Relaxed structures from a DFT study of interstitial Au in WO3 (P21/c)

They can include metastable forms and reference structures, such as a clean host or a free molecule. Learned potentials proposed many of the starting structures, and made any amorphous part.

A periodic cell (AuO120W40, charge +3), relaxed in r2SCAN with forces of up to 0.13 eV/Å left:
161
Lattice="5.0934 -10.3897 7.7434 -10.3788 -5.1948 -7.7494 5.4774 -10.3897 -7.7316" pbc="T T T"
W -3.577 -14.363 -13.817
O -3.687 -14.591 -11.644
O -0.989 -16.592 -11.549
O -6.281 -11.409 -11.531
W 1.555 -14.181 -9.95
O -0.06 -18.427 -9.882
O -2.603 -17.965 -9.881
W -3.726 -14.176 -9.94
O -5.28 -13.226 -9.872
O 0.022 -13.202 -9.883
O -2.577 -12.778 -9.92
W -1.038 -22.084 -9.386
O -2.205 -20.612 -9.429
W -1.037 -16.757 -9.389
O -4.796 -15.816 -9.408
O 0.507 -15.805 -9.421
O -2.199 -15.372 -9.44
W -6.341 -11.604 -9.382
W -1.051 -11.592 -9.37
O -4.812 -10.613 -9.402
O 0.474 -10.615 -9.395
O -7.499 -10.21 -9.428
O -2.203 -10.208 -9.396
O 1.449 -19.204 -7.752
O -3.715 -13.947 -7.757
O 1.547 -13.948 -7.772
O -3.812 -8.741 -7.805
O -1.138 -22.437 -7.677
O -1.089 -17.141 -7.674
O -6.421 -12.012 -7.676
O 4.178 -11.995 -7.69
O -6.361 -6.808 -7.689
O -1.115 -12.031 -7.639
O -2.761 -10.656 -6.154
O -0.03 -10.163 -6.193
O 2.609 -15.77 -6.054
W -3.857 -14.35 -6.056
W 1.585 -14.301 -6.054
W -3.859 -9.218 -6.116
W 1.472 -9.149 -6.146
O -5.325 -4.996 -6.051
O 2.609 -20.963 -5.996
O -0.098 -20.566 -6.017
W 1.387 -19.545 -6.038
O -2.654 -15.756 -6.003
O 5.192 -15.356 -5.992
O -0.045 -15.304 -5.996
O 2.654 -10.576 -6.013
O -5.403 -10.175 -6.047
O 5.254 -10.155 -6.05
O -7.915 -5.375 -6.041
W -1.093 -6.414 -5.874
O 0.444 -7.559 -5.774
O 0.43 -23.146 -5.57
O -2.227 -18.361 -5.624
O 2.986 -18.371 -5.591
W 4.16 -17.009 -5.565
O 3.003 -13.16 -5.551
O -4.909 -12.773 -5.563
O 5.671 -12.765 -5.587
W -1.155 -11.752 -5.61
O -2.171 -8.214 -5.646
O -7.576 -7.993 -5.59
O -4.856 -7.568 -5.56
O 3.021 -23.565 -5.505
W -1.132 -22.215 -5.493
O 0.39 -17.942 -5.544
W -1.062 -16.786 -5.544
O 0.361 -12.727 -5.491
W -6.462 -11.779 -5.522
W 4.175 -11.696 -5.532
O 3.026 -8.024 -5.518
W -6.409 -6.618 -5.525
O -2.285 -13.136 -5.428
O -1.219 -10.828 -3.976
O 1.415 -19.819 -3.899
O -3.883 -14.626 -3.914
O 1.443 -14.579 -3.916
O 6.735 -14.583 -3.893
O -3.905 -9.391 -3.894
O 1.445 -9.408 -3.903
Au -1.239 -8.667 -3.918
O -1.228 -6.664 -3.901
O -3.889 -4.185 -3.932
O 4.111 -21.74 -3.787
O 4.069 -16.596 -3.824
O -1.192 -16.545 -3.816
O -6.48 -11.384 -3.814
O 4.131 -11.381 -3.809
O -0.199 -13.172 -2.252
O -2.751 -12.783 -2.271
W 1.343 -19.402 -2.192
W 6.651 -19.407 -2.227
O -0.18 -18.399 -2.194
O 5.123 -18.418 -2.166
O 2.506 -18.009 -2.182
O 7.8 -17.996 -2.225
W -3.873 -14.214 -2.213
W 1.328 -14.161 -2.217
W 6.762 -14.246 -2.177
O 2.501 -12.783 -2.157
W 1.534 -9.133 -2.165
W -4.015 -9.02 -2.165
O -0.289 -8.235 -2.161
O 2.476 -7.601 -2.153
W 1.379 -3.805 -2.202
O -0.164 -2.844 -2.173
O -2.755 -2.425 -2.185
O -2.772 -17.981 -2.146
O 5.117 -13.269 -2.133
O -5.442 -13.229 -2.145
O -2.87 -7.613 -2.045
W 4.029 -16.767 -1.808
O 2.893 -15.39 -1.751
O 0.281 -5.486 -1.832
O -2.363 -5.041 -1.802
O 8.186 -20.609 -1.739
W -1.221 -16.801 -1.651
O -4.976 -15.804 -1.686
O 0.294 -15.789 -1.697
O 5.555 -15.823 -1.719
O -2.38 -15.386 -1.691
W 4.161 -11.737 -1.662
O 0.284 -10.665 -1.677
O -5.028 -10.639 -1.659
O -2.438 -10.209 -1.66
O 2.924 -10.239 -1.721
W -1.244 -6.438 -1.681
W -1.269 -11.589 -1.627
O 6.733 -19.179 -0.108
O 1.326 -8.799 -0.059
O 1.296 -3.646 -0.061
O 3.935 -17.169 0.007
O 1.334 -14 -0.041
O 6.619 -14.021 -0.007
O -3.888 -13.948 -0.047
O -1.251 -6.758 0.049
O -1.335 -12.037 0.056
O 4.012 -12.048 0.054
O 7.714 -15.813 1.729
W 1.194 -14.284 1.688
W 6.769 -14.277 1.726
O 2.442 -10.614 1.67
O -0.252 -10.19 1.674
O 5.04 -10.184 1.669
W 1.299 -9.224 1.654
O 2.396 -5.398 1.73
W 1.246 -3.987 1.663
O 2.434 -15.819 1.775
O 5.027 -15.347 1.832
O 0.197 -12.754 2.134
O 2.829 -13.224 2.176
O 5.512 -12.777 2.178
W 3.978 -11.821 2.207
W -1.402 -11.704 2.23
O 2.779 -8.004 2.198
O 0.192 -7.595 2.16
O 6.575 -14.56 3.82
O 1.201 -9.441 3.797
O 3.922 -11.4 3.91
W 3.877 -11.598 6.076

A periodic cell (AuO120W40, charge +1), relaxed in r2SCAN with forces of up to 0.12 eV/Å left:
161
Lattice="5.0934 -10.3897 7.7434 -10.3788 -5.1948 -7.7494 5.4774 -10.3897 -7.7316" pbc="T T T"
W -3.66 -14.372 -13.818
O -3.711 -14.592 -11.662
O -1.029 -16.547 -11.554
O -6.297 -11.361 -11.559
O -2.578 -17.987 -9.957
W -3.745 -14.167 -9.957
O 0.003 -18.373 -9.907
W 1.519 -14.163 -9.941
O -5.283 -13.182 -9.914
O -0.007 -13.175 -9.914
O -2.598 -12.773 -9.941
O -2.228 -20.588 -9.455
W -1.059 -21.982 -9.397
W -1.077 -16.772 -9.397
O -4.846 -15.768 -9.441
O 0.439 -15.768 -9.404
O -2.249 -15.384 -9.437
W -6.364 -11.589 -9.408
W -1.08 -11.569 -9.395
O -4.846 -10.578 -9.409
O -7.53 -10.19 -9.45
O -2.244 -10.18 -9.435
O 1.502 -19.141 -7.785
O -3.78 -13.952 -7.793
O 1.506 -13.936 -7.788
O -3.782 -8.738 -7.788
O -1.15 -22.38 -7.687
O -1.167 -17.196 -7.693
O -6.443 -12.005 -7.704
O -1.161 -11.991 -7.691
O 4.124 -11.998 -7.671
O -6.436 -6.801 -7.693
O -0.092 -20.56 -6.067
W 1.418 -19.551 -6.08
O -0.102 -15.357 -6.084
O 5.186 -15.367 -6.066
W 1.433 -14.355 -6.084
W -3.849 -14.347 -6.083
O -5.388 -10.165 -6.086
O -0.095 -10.164 -6.064
W -3.87 -9.17 -6.087
W 1.427 -9.165 -6.074
O -5.397 -4.975 -6.05
O 2.591 -20.951 -6.04
O -2.698 -15.756 -6.04
O 2.583 -15.75 -6.04
O -2.699 -10.555 -6.046
O 2.593 -10.56 -6.024
O 5.192 -10.171 -6.045
O -7.982 -5.378 -6.05
O 0.363 -23.156 -5.563
O 0.345 -17.956 -5.57
O -4.933 -12.757 -5.579
O 0.342 -12.759 -5.567
O 5.627 -12.769 -5.565
O -4.938 -7.568 -5.569
O 0.355 -7.562 -5.56
O 2.951 -23.554 -5.538
W -1.162 -22.169 -5.523
O 2.946 -18.359 -5.544
O -2.335 -18.339 -5.531
W 4.106 -16.969 -5.532
W -1.162 -16.924 -5.533
O -2.34 -13.157 -5.546
O 2.943 -13.16 -5.536
W -6.465 -11.766 -5.54
W -1.179 -11.757 -5.531
W 4.106 -11.768 -5.533
O -7.627 -7.975 -5.549
O -2.341 -7.961 -5.527
O 2.955 -7.966 -5.541
W -6.473 -6.586 -5.526
W -1.182 -6.585 -5.51
O 1.365 -19.793 -3.917
O -3.91 -14.593 -3.915
O 1.344 -14.603 -3.936
O 6.674 -14.604 -3.933
O -3.918 -9.4 -3.925
O 1.366 -9.392 -3.919
O -3.913 -4.196 -3.917
O 4.06 -21.729 -3.817
O 4.068 -16.56 -3.825
O -1.205 -16.527 -3.826
O -6.499 -11.355 -3.833
O 4.066 -11.367 -3.81
O -1.224 -11.34 -3.824
O -1.206 -6.152 -3.81
W 1.324 -19.38 -2.21
W 6.659 -19.397 -2.2
O -0.201 -18.378 -2.174
O 5.095 -18.395 -2.16
O -2.795 -17.979 -2.2
O 2.49 -17.983 -2.201
O 7.777 -17.979 -2.186
W -3.943 -14.178 -2.209
W 1.294 -14.186 -2.233
W 6.66 -14.194 -2.225
O -5.486 -13.193 -2.172
O -0.212 -13.181 -2.199
O 5.136 -13.181 -2.165
O -2.801 -12.776 -2.192
O 2.482 -12.804 -2.193
W -3.951 -8.977 -2.219
W 1.313 -8.967 -2.214
O -0.208 -7.984 -2.177
O -2.796 -7.581 -2.205
O 2.485 -7.586 -2.194
W 1.338 -3.797 -2.199
O -0.196 -2.793 -2.157
O -2.793 -2.387 -2.195
O 5.539 -20.971 -1.667
O 8.141 -20.579 -1.686
W -1.279 -16.786 -1.656
W 4.043 -16.848 -1.673
O -5.036 -15.779 -1.66
O 0.245 -15.782 -1.681
O 5.549 -15.797 -1.708
O -2.438 -15.387 -1.697
O 2.843 -15.409 -1.732
W -1.275 -11.568 -1.662
W 4.012 -11.551 -1.717
O -5.024 -10.586 -1.681
O 0.26 -10.585 -1.681
O -2.427 -10.175 -1.695
O 2.856 -10.177 -1.719
W -1.284 -6.375 -1.655
O 0.247 -5.388 -1.669
O -2.438 -4.985 -1.69
O 1.308 -8.757 -0.057
O 1.31 -3.555 -0.051
O 6.601 -19.146 -0.037
O 3.936 -17.227 0.048
Au 3.889 -14.293 -0.019
O -3.974 -13.953 -0.048
O 1.248 -13.966 -0.042
O 6.669 -13.968 -0.032
O -1.338 -11.995 0.04
O 3.941 -11.969 0.028
O -1.351 -6.808 0.048
O 7.701 -15.75 1.742
O 2.389 -15.742 1.732
O 5.019 -15.363 1.681
W 1.191 -14.349 1.69
W 6.588 -14.332 1.695
O 2.413 -10.542 1.698
O -0.278 -10.171 1.674
O 5 -10.155 1.687
W 1.233 -9.161 1.652
O 2.398 -5.37 1.685
W 1.231 -3.984 1.654
O 2.739 -13.116 2.201
O 0.142 -12.763 2.176
O 5.434 -12.756 2.164
W -1.394 -11.752 2.209
W 3.92 -11.727 2.236
O 2.756 -7.963 2.192
O 0.159 -7.569 2.17
O 6.457 -14.586 3.832
O 1.195 -9.404 3.822
O 3.888 -11.332 3.942
W 3.838 -11.597 6.095

A periodic cell (AuO120W40, charge +2, atomic moments summing to 0.9 μB), relaxed in r2SCAN with forces of up to 0.13 eV/Å left:
161
Lattice="5.0934 -10.3897 7.7434 -10.3788 -5.1948 -7.7494 5.4774 -10.3897 -7.7316" pbc="T T T"
W -3.667 -14.388 -13.822
O -3.694 -14.623 -11.666
O -1.001 -16.567 -11.573
O -6.303 -11.414 -11.562
W -3.728 -14.201 -9.961
W 1.524 -14.234 -9.957
O 0.013 -18.414 -9.917
O -2.575 -18.005 -9.929
O -5.271 -13.238 -9.916
O 0.025 -13.224 -9.918
O -2.58 -12.804 -9.923
W -1.029 -22.007 -9.401
O -2.191 -20.612 -9.446
W -1.064 -16.809 -9.402
O -4.767 -15.837 -9.446
O 0.489 -15.824 -9.433
O -2.194 -15.4 -9.445
W -6.324 -11.612 -9.408
W -1.064 -11.6 -9.391
O -4.801 -10.628 -9.442
O 0.478 -10.629 -9.427
O -7.484 -10.223 -9.448
O -2.21 -10.203 -9.405
O 1.519 -19.199 -7.796
O -3.763 -14.007 -7.798
O 1.507 -13.964 -7.798
O -3.782 -8.784 -7.794
O -1.099 -22.403 -7.693
O -1.118 -17.212 -7.696
O 4.152 -12.064 -7.687
O -6.385 -12.025 -7.698
O -1.127 -12.029 -7.686
O -6.42 -6.824 -7.699
W 1.444 -19.596 -6.084
O -0.073 -15.373 -6.07
O 5.225 -15.39 -6.053
W -3.836 -14.417 -6.094
W 1.352 -14.267 -6.078
O -5.353 -10.194 -6.052
O -0.072 -10.196 -6.053
O 5.209 -10.212 -6.075
W 1.461 -9.227 -6.079
W -3.875 -9.135 -6.08
O 2.607 -20.992 -6.034
O -0.074 -20.583 -6.046
O -2.664 -15.8 -6.039
O 2.574 -15.771 -6.019
O -2.686 -10.584 -6.035
O 2.616 -10.615 -6.04
O -7.961 -5.401 -6.046
O 0.374 -23.185 -5.576
O -2.284 -18.4 -5.556
O 3.004 -18.401 -5.558
O 0.408 -17.97 -5.584
W 3.966 -16.878 -5.56
O 2.983 -13.214 -5.552
O -4.879 -12.793 -5.579
O 0.368 -12.752 -5.585
O 5.685 -12.805 -5.578
O -7.574 -8.013 -5.554
O -2.3 -7.999 -5.581
O 2.982 -8.012 -5.567
O -4.904 -7.571 -5.594
O 0.389 -7.596 -5.577
O 2.966 -23.599 -5.534
W -1.168 -22.192 -5.532
W -1.146 -17.007 -5.53
O -2.302 -13.206 -5.546
W -6.412 -11.813 -5.549
W 4.154 -11.828 -5.541
W -1.253 -11.742 -5.545
W -6.477 -6.583 -5.548
W -1.129 -6.616 -5.546
O -3.89 -4.242 -3.95
O 1.414 -19.81 -3.92
O -3.896 -14.653 -3.92
O 1.394 -14.626 -3.924
O 6.722 -14.633 -3.916
O -3.878 -9.403 -3.93
O 1.393 -9.399 -3.941
O 4.035 -21.783 -3.78
O -1.168 -16.587 -3.823
O 4.058 -16.564 -3.836
O -6.482 -11.424 -3.839
O -1.227 -11.385 -3.825
O 4.121 -11.409 -3.834
O -1.204 -6.208 -3.836
W 1.365 -19.4 -2.215
W 6.645 -19.399 -2.161
O -0.168 -18.412 -2.17
O 5.124 -18.412 -2.177
O -2.766 -18.004 -2.19
O 2.518 -18.005 -2.189
W -3.982 -14.312 -2.206
W 1.356 -14.217 -2.222
W 6.671 -14.231 -2.209
O -5.453 -13.244 -2.178
O -0.182 -13.247 -2.171
O 5.126 -13.24 -2.19
O -2.799 -12.83 -2.18
O 2.521 -12.822 -2.21
W -3.931 -8.995 -2.22
W 1.357 -9.022 -2.23
O -2.773 -7.61 -2.189
O 2.49 -7.627 -2.151
W 1.374 -3.821 -2.214
O -0.169 -2.85 -2.166
O -2.775 -2.442 -2.207
O 7.809 -18.021 -2.145
O -0.182 -8.066 -2.137
O 2.929 -10.217 -1.772
O 8.171 -20.631 -1.674
W -1.229 -16.81 -1.661
W 4.036 -16.799 -1.662
O -5.002 -15.852 -1.68
O 5.569 -15.821 -1.702
O -2.393 -15.408 -1.715
O 2.872 -15.407 -1.666
W -1.384 -11.698 -1.698
W 4.104 -11.635 -1.706
O 0.326 -10.742 -1.728
O -4.979 -10.637 -1.713
O -2.383 -10.204 -1.722
W -1.241 -6.411 -1.67
O 0.296 -5.448 -1.708
O -2.394 -5.017 -1.716
O 0.295 -15.804 -1.634
O -3.956 -13.995 -0.056
O 6.62 -14.001 -0.051
O 1.352 -3.62 -0.051
O 6.61 -19.195 -0.049
O 3.992 -17.218 0.042
O 1.342 -13.755 0.012
O -1.353 -12.008 0.041
O 4.002 -12.022 0.021
Au 1.386 -11.361 0.01
O 1.325 -8.925 -0.004
O -1.32 -6.8 0.048
O 2.408 -15.792 1.634
O -0.25 -15.378 1.647
O 7.709 -15.795 1.708
O 5.017 -15.386 1.684
W 1.272 -14.404 1.708
W 6.542 -14.395 1.661
O 5.012 -10.196 1.69
O 2.435 -5.435 1.698
W 1.278 -4.034 1.654
O 2.366 -10.72 1.754
O -0.289 -10.161 1.805
W 1.156 -9.039 1.802
O 0.202 -7.541 2.122
O 2.837 -13.243 2.239
O 0.166 -12.77 2.214
O 5.5 -12.789 2.165
W -1.384 -11.806 2.249
W 3.949 -11.809 2.241
O 2.826 -8.056 2.17
O 6.513 -14.616 3.821
O 1.249 -9.406 3.835
O 3.929 -11.384 3.942
W 3.808 -11.664 6.08

A periodic cell (AuO120W40, charge +4, atomic moments summing to 0.9 μB), relaxed in r2SCAN with forces of up to 0.14 eV/Å left:
161
Lattice="5.0934 -10.3897 7.7434 -10.3788 -5.1948 -7.7494 5.4774 -10.3897 -7.7316" pbc="T T T"
W -3.661 -14.443 -13.731
O -3.685 -14.614 -11.704
O -1.035 -16.632 -11.59
O -6.281 -11.371 -11.575
W -3.736 -14.198 -9.969
O 0.024 -18.435 -9.914
O -2.585 -18.037 -9.93
W 1.611 -14.286 -9.941
O 0.015 -13.277 -9.889
O -5.256 -13.222 -9.905
O -2.584 -12.819 -9.942
O -4.807 -15.813 -9.462
O -2.22 -15.428 -9.471
O -2.185 -10.267 -9.467
W -1.057 -22.002 -9.427
O -2.234 -20.627 -9.429
W -1.066 -16.825 -9.405
O 0.462 -15.846 -9.44
W -0.954 -11.736 -9.395
W -6.359 -11.598 -9.386
O -4.825 -10.631 -9.398
O 0.464 -10.639 -9.38
O -7.511 -10.206 -9.433
O 1.541 -19.186 -7.783
O -3.705 -13.988 -7.819
O 1.513 -14.031 -7.764
O -3.689 -8.804 -7.78
O -1.084 -22.45 -7.73
O -1.122 -17.217 -7.691
O -1.097 -12.057 -7.677
O -6.455 -12.029 -7.675
O 4.104 -12.033 -7.66
O -6.412 -6.852 -7.715
O 2.63 -21.003 -6.05
O -0.07 -20.57 -6.062
W 1.511 -19.588 -6.083
O -2.714 -15.833 -6.054
W 1.451 -14.453 -6.062
W -3.616 -14.296 -6.108
O -5.342 -10.169 -6.077
W -3.675 -9.151 -6.064
O -7.998 -5.428 -6.082
O -5.404 -5.022 -6.072
O 2.594 -15.837 -6.022
O -0.118 -15.39 -6.033
O 5.169 -15.367 -6.043
O -2.665 -10.643 -6.046
O 2.568 -10.599 -6.024
O -0.063 -10.155 -6.019
O 5.187 -10.175 -6.036
W 1.508 -9.053 -6.049
O 2.994 -23.598 -5.571
O 0.384 -23.17 -5.554
O -2.285 -18.425 -5.581
O 0.404 -17.994 -5.554
O -2.258 -13.212 -5.566
O 0.401 -12.788 -5.555
O -4.859 -12.704 -5.566
O 5.635 -12.732 -5.579
W -6.53 -11.488 -5.607
O -7.599 -8.061 -5.594
O -2.271 -8.014 -5.559
O 2.999 -7.996 -5.571
O -4.906 -7.619 -5.589
O 0.372 -7.57 -5.56
W -6.433 -6.666 -5.557
W -1.087 -22.12 -5.541
O 3.014 -18.421 -5.542
W -1.115 -17.021 -5.539
W 4.171 -17.014 -5.509
O 2.97 -13.232 -5.519
W 3.988 -11.759 -5.527
W -1.018 -11.682 -5.532
W -1.138 -6.495 -5.535
Au -5.865 -14.152 -4.233
O 1.432 -19.869 -3.918
O 1.393 -14.617 -3.905
O 6.665 -14.616 -3.928
O -6.52 -11.22 -3.874
O -3.862 -9.437 -3.935
O 1.421 -9.415 -3.896
O -3.873 -4.265 -3.924
O 4.115 -21.808 -3.821
O -1.211 -16.635 -3.825
O 4.095 -16.598 -3.811
O -3.992 -14.685 -3.809
O -1.162 -11.379 -3.814
O 4.039 -11.383 -3.816
O -1.205 -6.184 -3.818
O -5.591 -13.271 -2.39
W 1.518 -19.537 -2.201
W 6.621 -19.391 -2.194
O -2.798 -17.991 -2.176
O 2.502 -18.028 -2.204
O 7.752 -17.991 -2.221
W 1.352 -14.204 -2.198
W 6.633 -14.225 -2.214
O -0.19 -13.218 -2.165
O 5.105 -13.216 -2.157
O -2.804 -12.785 -2.16
W -3.924 -9.026 -2.226
W 1.397 -9.013 -2.189
O -2.764 -7.628 -2.189
O 2.531 -7.605 -2.196
W 1.331 -3.815 -2.208
O -0.199 -2.822 -2.161
O -2.799 -2.447 -2.186
O -0.151 -18.492 -2.125
O 5.07 -18.439 -2.136
O 2.512 -12.815 -2.142
O -0.153 -8.034 -2.139
W -3.747 -14.273 -1.918
O 8.124 -20.614 -1.693
W -1.119 -17.02 -1.705
O 0.242 -15.831 -1.705
O 5.542 -15.816 -1.679
O -2.397 -15.403 -1.742
O 2.841 -15.434 -1.692
O -4.996 -10.647 -1.706
O -2.388 -10.216 -1.693
O 2.899 -10.216 -1.687
O 0.268 -5.423 -1.686
O -2.404 -5.048 -1.687
W 4.024 -16.811 -1.643
O -5.063 -15.8 -1.614
W -1.205 -11.587 -1.645
W 4.059 -11.614 -1.644
O 0.312 -10.606 -1.642
W -1.224 -6.468 -1.642
O 6.621 -19.143 -0.024
O 1.306 -14.015 -0.034
O 6.602 -13.99 -0.041
O -4.017 -13.942 -0.047
O 1.415 -8.753 0.012
O 1.27 -3.573 -0.04
O 3.959 -17.207 0.067
O -1.29 -12.025 0.053
O 4.024 -11.954 0.096
O -1.296 -6.848 0.067
O 2.382 -15.831 1.717
O 7.69 -15.815 1.682
O 5.004 -15.36 1.716
W 1.199 -14.426 1.666
W 6.593 -14.379 1.663
O 2.428 -10.627 1.725
O -0.231 -10.191 1.674
W 1.287 -9.211 1.705
O 2.32 -5.442 1.681
W 1.119 -3.861 1.678
O 4.956 -10.008 1.853
O 2.822 -13.265 2.194
O 0.217 -12.806 2.178
O 5.498 -12.755 2.159
W 3.918 -11.873 2.186
W -1.33 -11.82 2.202
O 0.249 -7.571 2.198
O 2.936 -8.09 2.46
O 6.489 -14.599 3.827
O 1.173 -9.458 3.841
O 3.874 -11.389 3.92
W 3.817 -11.616 6.108

A periodic cell (AuO120W40, charge +3), relaxed in r2SCAN:
161
Lattice="5.0934 -10.3897 7.7434 -10.3788 -5.1948 -7.7494 5.4774 -10.3897 -7.7316" pbc="T T T"
W -3.651 -14.405 -13.71
O -3.732 -14.59 -11.677
O -6.291 -11.375 -11.57
O -0.975 -16.578 -11.542
O -2.636 -17.949 -9.952
W -3.77 -14.167 -9.95
O 0.008 -18.401 -9.87
W 1.645 -14.235 -9.94
O 0.025 -13.254 -9.877
O -5.296 -13.206 -9.897
O -2.605 -12.793 -9.939
W -1.057 -16.763 -9.509
O -2.209 -15.38 -9.496
O -7.511 -10.166 -9.469
O -2.177 -10.234 -9.491
W -1.132 -21.891 -9.387
O -2.251 -20.498 -9.434
O -4.82 -15.798 -9.43
O 0.461 -15.808 -9.408
W -0.955 -11.713 -9.408
W -6.362 -11.559 -9.411
O -4.81 -10.627 -9.427
O 0.472 -10.615 -9.407
O 1.578 -19.237 -7.79
O -3.75 -13.981 -7.83
O 1.568 -13.972 -7.78
O -3.707 -8.823 -7.784
O -1.194 -22.321 -7.686
O -1.196 -17.185 -7.724
O -6.478 -11.957 -7.704
O -1.126 -12.034 -7.693
O 4.104 -12.001 -7.69
O -6.437 -6.797 -7.657
W 1.516 -19.667 -6.089
O -0.077 -15.384 -6.12
O 5.199 -15.357 -6.063
W 1.457 -14.402 -6.079
W -3.998 -14.178 -6.114
O -5.375 -10.152 -6.061
O 5.21 -10.165 -6.061
W -3.823 -9.22 -6.077
W 1.403 -9.142 -6.073
O -5.365 -4.98 -6.058
O 2.636 -21.059 -6.041
O -0.051 -20.573 -6.05
O 2.61 -15.796 -6.025
O -2.674 -10.614 -6.019
O 2.592 -10.575 -6.031
O -0.079 -10.191 -6.048
O -7.975 -5.398 -5.991
W -1.056 -17.096 -5.808
O -2.72 -15.741 -5.846
O 0.465 -17.982 -5.703
O -4.937 -12.677 -5.699
O 0.377 -23.157 -5.605
O -2.253 -18.411 -5.627
O 3.016 -18.427 -5.551
O 0.373 -12.798 -5.577
O 5.646 -12.719 -5.592
O 2.978 -7.994 -5.552
O -4.889 -7.573 -5.591
O 0.38 -7.569 -5.576
O 3.021 -23.608 -5.523
W -1.175 -22.169 -5.536
W 4.132 -17.006 -5.525
O -2.338 -13.186 -5.548
O 2.977 -13.196 -5.504
W -1.151 -11.804 -5.519
W -6.608 -11.665 -5.55
W 4.027 -11.738 -5.529
O -7.58 -7.986 -5.548
O -2.299 -8.008 -5.537
W -6.415 -6.611 -5.537
W -1.187 -6.591 -5.53
O 1.417 -19.802 -3.925
O -0.955 -16.733 -3.898
Au -2.546 -15.584 -3.872
O 1.363 -14.616 -3.912
O 6.639 -14.561 -3.918
O -3.894 -9.402 -3.917
O 1.395 -9.405 -3.914
O -3.872 -4.25 -3.911
O 4.125 -21.802 -3.808
O 4.083 -16.586 -3.82
O -4.138 -14.435 -3.846
O -6.511 -11.365 -3.819
O -1.193 -11.419 -3.808
O 4.066 -11.334 -3.827
O -1.203 -6.178 -3.825
W 1.516 -19.503 -2.195
W 6.632 -19.356 -2.202
O 5.079 -18.41 -2.153
O -2.754 -17.983 -2.196
O 2.491 -17.991 -2.196
O 7.747 -17.935 -2.175
W 1.35 -14.183 -2.208
W 6.588 -14.145 -2.212
O -0.215 -13.23 -2.16
O 5.039 -13.19 -2.181
O 2.466 -12.77 -2.196
W -3.918 -9 -2.208
W 1.38 -8.992 -2.209
O -0.187 -8.015 -2.163
O -2.785 -7.59 -2.185
O 2.492 -7.577 -2.202
W 1.344 -3.78 -2.219
O -0.18 -2.785 -2.161
O -2.783 -2.387 -2.233
O -2.841 -12.756 -2.118
O -0.154 -18.49 -2.044
O -5.558 -13.187 -2.041
O -2.373 -15.426 -1.899
W -4.037 -14.071 -1.936
O 8.154 -20.566 -1.702
W 4.029 -16.777 -1.66
O 5.548 -15.784 -1.688
O 2.861 -15.388 -1.71
O -5.041 -10.595 -1.695
O 0.292 -10.604 -1.674
O -2.399 -10.208 -1.72
O 2.876 -10.177 -1.695
W -1.21 -6.442 -1.665
O 0.273 -5.392 -1.691
O -2.398 -5.008 -1.707
W -1.095 -16.99 -1.63
O -5.015 -15.784 -1.624
O 0.279 -15.827 -1.642
W -1.216 -11.59 -1.649
W 4.027 -11.584 -1.65
O 6.572 -13.955 -0.051
O 6.596 -19.16 -0.039
O 3.954 -17.194 0.047
O -3.896 -13.983 -0.02
O 1.332 -13.975 -0.048
O 1.332 -8.78 -0.042
O -1.309 -6.814 0.044
O 1.32 -3.55 -0.045
O -1.286 -12.019 0.056
O 3.954 -11.998 0.053
O 5.007 -10.145 1.648
O 2.41 -15.797 1.699
O 7.685 -15.765 1.726
O 4.993 -15.369 1.679
W 1.259 -14.389 1.655
W 6.502 -14.383 1.654
O 2.426 -10.585 1.715
O -0.261 -10.188 1.693
W 1.258 -9.196 1.665
W 1.149 -3.871 1.67
O 2.37 -5.349 1.751
O 2.821 -13.204 2.201
O 0.247 -12.783 2.187
O 5.501 -12.743 2.165
W -1.302 -11.827 2.218
W 3.936 -11.79 2.213
O 2.795 -7.982 2.201
O 0.207 -7.563 2.158
O 6.479 -14.555 3.813
O 1.203 -9.387 3.825
O 3.923 -11.357 3.918
W 3.83 -11.57 6.084

A periodic cell (AuO48W16, charge +3), relaxed in r2SCAN with forces of up to 0.24 eV/Å left:
65
Lattice="0 -10.3897 0 10.5708 0 0.0118 5.0934 -5.1948 7.7434" pbc="T T T"
O 1.392 -8.761 0.006
O 9.22 -1.574 0.024
O 9.175 -6.766 0.078
O 3.976 -1.437 0.076
W 6.528 -8.867 1.583
O 2.278 -5.393 1.617
O 4.961 -4.865 1.637
O 7.548 -10.551 1.73
O 10.258 -10.113 1.681
W 1.291 -9.175 1.705
O 10.216 -4.915 1.712
W 6.648 -3.921 1.673
W 11.619 -3.764 1.717
O 2.355 -10.618 1.772
O 7.648 -5.407 1.752
O 4.853 -9.956 1.883
O 5.527 -7.386 1.879
W 3.797 -6.232 2.081
O 2.789 -2.874 2.078
O 5.494 -2.308 2.081
O 10.706 -2.289 2.136
W 9.022 -11.533 2.162
O 8.099 -8.032 2.158
O 10.79 -7.509 2.169
W 9.269 -6.556 2.2
O 8.09 -2.763 2.167
W 3.913 -1.465 2.163
O 2.888 -8.046 2.404
Au 4.392 -8.932 3.569
O 11.766 -4.197 3.74
O 11.664 -9.382 3.849
O 3.871 -6.022 3.82
O 6.408 -4.139 3.811
O 3.864 -11.527 3.904
O 9.113 -11.299 3.892
O 6.322 -9.372 3.915
O 9.149 -6.215 3.916
O 4.711 -8.045 5.395
O 10.164 -13.255 5.535
O 12.824 -12.789 5.53
O 7.526 -12.723 5.519
O 12.789 -7.543 5.517
W 11.808 -3.861 5.468
W 6.409 -3.76 5.527
W 11.669 -8.947 5.556
O 7.516 -7.532 5.63
O 4.85 -13.221 5.67
O 10.097 -8.014 5.663
W 6.586 -9.05 5.764
W 9.201 -11.756 6.028
O 7.949 -10.152 5.984
O 13.184 -10.208 5.975
O 10.653 -5.396 5.992
O 13.246 -4.992 5.966
O 7.957 -4.947 5.983
W 14.37 -11.583 6.103
O 5.294 -10.574 6.097
O 10.575 -10.613 6.087
W 14.429 -6.411 6.054
W 9.118 -6.335 6.074
O 5.358 -5.414 6.05
O 11.693 -13.992 7.605
O 8.951 -12.024 7.745
O 11.761 -8.783 7.697
O 6.238 -8.685 7.662
